DFT results

We ran DFT-r2SCAN on Pd7Ni2Sn2Sb (space group P-3m1) (at 12 GPa) and found that its unit-cell edge length a is 4.348 Å, its c lattice constant is 10.69 Å, its calculated density is 11.59 g/cm3, its mean nearest-neighbour (NN) spacing is 2.632 Å, its shortest Sn nearest-neighbour distance is 2.645 Å and its maximum first-shell bond length around tin is 3.125 Å.

When AlB4N5 (space group I-4) (+3% [001] uniaxial strain) is calculated with GFN1-xTB (tight binding), the effective mass of electrons is 1.80 m_0.

We ran DFT-HSE06 on stannite Cu2CdSnSe4 and found that its computed direct band gap is 0.632 eV. Measurements on Cu2CdSnSe4 (I-42m) find a band gap of 0.96 eV.

We ran DFT-r2SCAN on Ga5N3P2 (space group R3m) (biaxial ε∥ = +1.5%, (0001) plane) and found that its unit-cell edge length a is 3.501 Å, its c lattice constant is 42.45 Å, its calculated density is 5.003 g/cm3, its mean nearest-neighbour (NN) spacing is 2.053 Å, its shortest Ga nearest-neighbour distance is 1.947 Å and its maximum first-shell bond length around gallium is 2.317 Å.

When C6H11F6N2P (space group P21/c) (at 2 GPa) is calculated with DSH, the computed E_gap is 8.28 eV.

We ran SevenNet-0 (machine-learned potential) on AgSn2Se3 (space group Immm) (-2% biaxial strain in the (001) plane) and found that its strain energy per atom is 5.039 meV atom⁻¹ and its direction-averaged in-plane stress σip (positive for tension) is -1.636 GPa.

We ran DFT-PBEsol on Fe2PtAgNi4 (space group P4/mmm) and found that its V/N is 12.1 Å³ per atom.

We ran SCAN+rVV10 on Sc4BSb2 (space group I4/mmm) and found that its V/N is 21.7 Å³ per atom.

When Hg2Pb3S4Se (space group I-4m2) is calculated with DFT (LDA), the computed E_gap is 0.73 eV.

We ran WC on ordered Ta0.5Nb0.5As (space group Pc) (remark: doubtful: it includes the strain energy of another functional's geometry) and found that its enthalpy of formation is -0.67 eV per atom.

When ordered Mg0.25Hg0.75S0.25Se0.75 (space group P3m1) is calculated with PET-OMat-S (machine-learned potential), the compression modulus is 44 GPa.

We ran DFT-PBEsol on Mn4NiGa5 (space group P4/mmm) and found that its enthalpy of formation is -0.21 eV per atom.

When AuCu4Ni2 (space group P-1) is calculated with DFT-r2SCAN, the enthalpy of formation is 0.04 eV per atom.

We ran MS-PBEl on BaLuCuFeO5 (space group P4mm) (-0.75% [110] uniaxial strain) (remark: not the ground state) and found that its DOS near EF (about ±0.2 eV) is 0.125 states/eV per atom, its near-EF spin polarization is 15.48 % and its maximum spin magnetic moment on a single atom is 3.968 μB.

When CrPt5 (space group P4/mmm) is calculated with DFT-PBEsol, the V/N is 14.4 Å³ per atom.

When TiNi4Au (space group F-43m) (at 10 GPa) is calculated with DFT-PBEsol, the DOS near EF (about ±0.2 eV) is 0.611 states/eV per atom.

We ran PET-MAD-S 1.6 (machine-learned potential) on ordered Hg0.5Zn0.5Se (space group Cm) (+0.75% [11-20] uniaxial strain) and found that its V/N is 26.2 Å³ per atom.

When Fr3KBr4 (space group Cmmm) is calculated with DD-r2SCANH, the computed E_gap is 6.69 eV.

When Pd3Co (space group P63/mmc) is calculated with PET-OMat-S (machine-learned potential), the V/N is 14.4 Å³ per atom.

When Hf2ZrSn2Se10 (space group P-3m1) (biaxial ε∥ = -1%, (0001) plane) is calculated with HSE06+D3, the computed direct band gap is 1.691 eV, the strain energy per atom is 1.931 meV atom⁻¹ and the direction-averaged in-plane stress σip (positive for tension) is -1.435 GPa.

We ran DFT-r2SCAN on ordered Mo2In0.5Al0.5C (space group P-6m2) and found that its DOS near EF (about ±0.2 eV) is 0.527 states/eV per atom.

When half-Heusler VCoGe is calculated with WC, the effective mass of electrons is 0.40 m_0.

When beta-Li3TaO4 (space group C2/c) (at 5 GPa) is calculated with DFT-HSE06, the computed direct band gap is 6.182 eV. Experimentally, Li3TaO4 (C2/c) at ambient pressure has a smallest direct gap of 4.85 eV (diffuse reflectance).

We ran GLLB-SC on GaAl2Sb3 (space group P3m1) and found that its hole conductivity effective mass (directional harmonic mean) is 0.142 m_0.

We ran DFT-PBEsol on PdAu5Ni4 (space group Cmmm) and found that its compression modulus is 191 GPa.

We ran PET-OMat-S (machine-learned potential) on InGe2Te3 (space group Immm) (biaxial ε∥ = +1.5%, (001) plane) and found that its V/N is 28.9 Å³ per atom.

When Rb2ZnGeSe4 (space group P42/mcm) is calculated with DFT-HSE06, the calculated density is 4.695 g/cm3, the mean nearest-neighbour (NN) spacing is 2.669 Å, the unit-cell edge length a is 8.242 Å and the c lattice constant is 6.506 Å.

We ran DFT-PBEsol on InGa5P6 (space group Pmm2) and found that its hole conductivity effective mass (directional harmonic mean) is 0.231 m_0, its Hill shear modulus is 48.66 GPa, its VRH-averaged elastic modulus E is 121.8 GPa, its VRH Poisson's ratio is 0.251 and its estimated Vickers hardness (empirical correlation) is 7.347 GPa.

When Ni3C2 (space group P4/mbm) (at 6 GPa) is calculated with DFT-r2SCAN, the calculated density is 7.708 g/cm3, the mean nearest-neighbour (NN) spacing is 1.730 Å and the average distance from the C site to its first coordination shell is 1.418 Å.

When MgReS4 (space group Cmmm) is calculated with DFT-r2SCAN, the DOS near EF (about ±0.2 eV) is 0.351 states/eV per atom, the near-EF spin polarization is 36.15 % and the maximum spin magnetic moment on a single atom is 0.960 μB.

When Zr2TiV6Mn3 (space group Immm) (-1% [001] uniaxial strain) is calculated with r2SCAN+rVV10, the DOS near EF (about ±0.4 eV) is 0.973 states/eV per atom.

When CdZnPbO4 (space group P2/m) is calculated with HLE16, the hole conductivity effective mass (directional harmonic mean) is 2.075 m_0 and the median energy of optical transitions is 5.843 eV.